2H-SiC [P63mc], +0.75% biaxial strain in the (11-20) plane
functional: PBEsol
volume per atom: 10.5 Å3/atom
observed: unstrained SiC (P63mc): volume 10.34 Å³/atom (diffraction)

2H-AlCuO2, +0.8% biaxial strain in the (10-10) plane
functional: r2SCAN
minimum optical phonon frequency ω_min at the Γ point (imaginary modes negative): 80.76 1/cm

TbCo2B2 [I4/mmm]
functional: PBEsol
remark: not the ground state
volume per atom: 11.3 Å3/atom

AlB2-type HfB2, +1.5% biaxial strain in the (10-10) plane
functional: PBEsol
DOS within ~0.2 eV of E_F: 0.095 states/eV per atom
strain energy: 8.472 meV atom⁻¹
direction-averaged in-plane stress σ_ip (positive for tension): 9.192 GPa